Calculated properties

SevenNet-l3i5 (machine-learned potential) predicts that Mg₂SnSiN₄ (space group C2, No. 5) (remark: without LO-TO splitting) has an ω_max(Γ) of 780 1/cm.

GLLB-SC gives tetragonal zircon BiVO₄ (space group I4₁/amd, No. 141) (+1.2% uniaxial strain along [110]) a direction-averaged hole mass m_h (harmonic mean) of 0.885 m_0.

HSE06@PBE predicts that InGaAl₄As₆ (space group C222, No. 21) (-1.2% biaxial strain in the (001) plane) has a theoretical energy band gap of 2.0 eV.

DFT (LDA) predicts that beta-CuCl (-1.5% biaxial strain in the (0001) plane) (remark: without LO-TO splitting) has an ω_max(Γ) of 298 1/cm. In the lab, unstrained CuCl (F-43m) shows a highest zone-centre phonon of 173 cm⁻¹ (single crystal, 80 K, Raman).